Simulation summary

crystal; space group; case; method; remark; result; measured
Al2 Ni1 Pt1; I-4m2; -; DFT (LDA); doubtful: it includes the strain energy of another functional's geometry; formation energy per atom -0.79 eV atom⁻¹; -
Ge4 Ru3 W1; R3; -; SevenNet-l3i5 (machine-learned potential); -; lowest q = 0 optical phonon frequency ν_opt (minus sign if imaginary) 79.27 cm^-1; -
Al2 Ga2 S1 Se2 Te3; P1; -; HISS; -; calculated E_g 1.83 eV; -
CsSbO2; C2/c; -; AM05; -; formation energy per atom -1.51 eV atom⁻¹; -
HfTiNi2W2; Imm2; -; PET-OMat-S (machine-learned potential); -; V/N 15.6 Å³ per atom; -
Rh1 Ru1 Sc1 Zr1; P4mm; -; DFT-PBEsol; -; "elastic constant C44 61.40 GPa; isotropically averaged Drude plasma energy 3.467 eV; basal-plane Drude plasma energy ħω_p 3.730 eV; orientationally averaged ρλ figure of merit 21.30 10⁻¹⁶ Ω m²; in-plane ρλ product 17.88 10⁻¹⁶ Ω m²; ρ_0λ along c 34.44 10⁻¹⁶ Ω m²"; -
Bi1 Rb1 Te2; R-3m; -; DFT-r2SCAN; doubtful; hole effective mass (harmonic mean over directions) 0.990 m_e; -
La1 O8 V2 Y1; I-4m2; -; DFT-PBEsol; -; electron effective mass 1.15 m_e; -
beta-SeO2; -; +1.6% biaxial strain in the (001) plane; rVV10; -; "E(ε) − E(0) 1.570 meV atom⁻¹; average of the two in-plane principal stresses (tension taken as positive) 1.060 GPa"; -
TiNb2Pt; Ama2; -; DFT-PBEsol; -; Debye temperature from elastic constants 397.0 K; -
Cs1 O3 Rb1 Sn2; R-3m; -2.4% biaxial strain in the (10-10) plane; PET-OMAD-S (machine-learned potential); -; lowest q = 0 optical phonon frequency ν_opt (minus sign if imaginary) 44.23 cm^-1; -
Hf1 Mo2 Ta1 W4; P-4m2; -; DFT-r2SCAN; -; "basal-plane resistivity due to electron-phonon scattering at 300 K 5.585 μΩ cm; c-axis ρ_e-ph at 300 K 5.465 μΩ cm; electron-phonon coupling strength λ 0.242; mean free path of electrons at 300 K 16.14 nm"; -
Ba3 Ca1 Fe2 O9; P-3m1; -; DFT-r2SCAN; -; magnetization M 0.00 μB/atom; -
Al3 Ru2 Ti1; P4/mmm; on the lattice of TiCo2Al3; OFR2; -; density of states within about 0.2 eV of the Fermi energy 0.749 states/eV per atom; -
Nb2 Pt1 Si2; Immm; -; DFT (LDA); -; V/N 15.0 Å³ per atom; -
Cr1 N1 Y2; R-3m; +3% biaxial strain in the (0001) plane; DFT-r2SCAN; -; "a 3.553 Å; ρ 4.739 g/cc; mean nearest-neighbour distance 2.659 Å; maximum first-shell Cr–neighbour separation r_max 3.553 Å"; -
L10 FePt; -; -; MACE-MPA-0 (machine-learned potential); -; formation energy per atom -0.23 eV atom⁻¹; formation enthalpy = -0.238 eV per atom (give or take 0.02)
La1 Na1 Se2; R-3m; -; MS0; -; V/N 28.4 Å³ per atom; -
Bi1 Sb3 Te6; Cm; -; r2SCAN+D3(BJ); -; "ρ 6.564 g/cc; mean nearest-neighbour distance 3.014 Å; a 22.51 Å; unit-cell edge length b 4.286 Å; c lattice constant 7.442 Å; interaxial angle β in the conventional cell 109.2 degrees"; -
Al2 In3 N8 Sc3; P2/m; -1% uniaxial strain along [010]; DFT-r2SCAN; -; "maximum first-shell Al–neighbour separation r_max 2.210 Å; average transverse strain 0.244 %"; -
AcLaTl2Se4; P2/m; -; LAK; -; hole effective mass (harmonic mean over directions) 0.383 m_e; -
Hg1 Mg1 Te2; R3m; -; MS0; -; V/N 34.1 Å³ per atom; -
Br1 In1 O4 Sb2; P4/mmm; -; DFT-PBEsol; -; incompressibility 82 GPa; -
Ga2Te2S3; C2/m; -; SevenNet-0+D3(BJ) (machine-learned potential); -; formation energy per atom -0.36 eV atom⁻¹; -